{"compound": "ordered NiGe0.5Si0.5", "space_group": "Pmc2_1", "system": "-3% uniaxial strain parallel to [100]", "method": "PBEsol", "density of states within about 0.2 eV of the Fermi level [states/eV per atom]": 0.303, "energy relative to the unstrained cell [meV/atom]": 3.652, "uniaxial stress, positive in tension [GPa]": -2.807}
{"compound": "10H-zinc sulfide", "system": "-1% uniaxial strain parallel to [11-20]", "experimental value": "unstrained ZnS (10-layer polytype, P63mc): volume 19.76 Å³/atom (diffraction)", "method": "PET-MAD-S 1.6+D3(BJ) (machine-learned potential)", "volume [Å³/atom]": 19.2}
{"compound": "chromium trioxide (CrO3)", "space_group": "Ama2", "system": "(001)-plane biaxial strain: -2.4%", "method": "vdW-DF2", "remark": "doubtful", "hole mass (harmonic mean over directions) [m_e]": 2.594}
{"compound": "Ag2NiSn", "space_group": "Pm", "method": "MACE-MPA-0 (machine-learned potential)", "bulk modulus [GPa]": 68}
{"compound": "O5SbTa", "space_group": "Pm", "system": "+3.6% uniaxial strain parallel to [010]", "method": "PBE", "volume [Å³/atom]": 14.6}
{"compound": "SrGa2As2", "space_group": "P21/c", "method": "GLLB-SC", "hole mass (harmonic mean over directions) [m_e]": 0.634}
{"compound": "Eu4MgTl", "space_group": "Fmmm", "method": "PBE+U", "volume [Å³/atom]": 38.1}
{"compound": "lanthanum hexaboride (LaB6)", "space_group": "Pm-3m", "experimental value": "volume 10.26 Å³/atom (diffraction)", "method": "CHGNet 0.3.0 (machine-learned potential)", "volume [Å³/atom]": 10.3}
{"compound": "ordered WS1.5Se0.5", "space_group": "Cm", "method": "GFN1-xTB (tight binding)", "energy relative to the Pmn21 order [meV/atom]": 8.264}
{"compound": "InSbSeTe2", "system": "sheet", "method": "PET-OMAD-S (machine-learned potential)", "formation energy [eV/atom]": -0.23}
{"compound": "GaIn6N7", "space_group": "R3m", "method": "PBEsol", "volume [Å³/atom]": 14.9}
{"compound": "ordered Al0.25In0.75P0.25Sb0.75", "space_group": "R3m", "method": "PBEsol", "bulk modulus [GPa]": 49}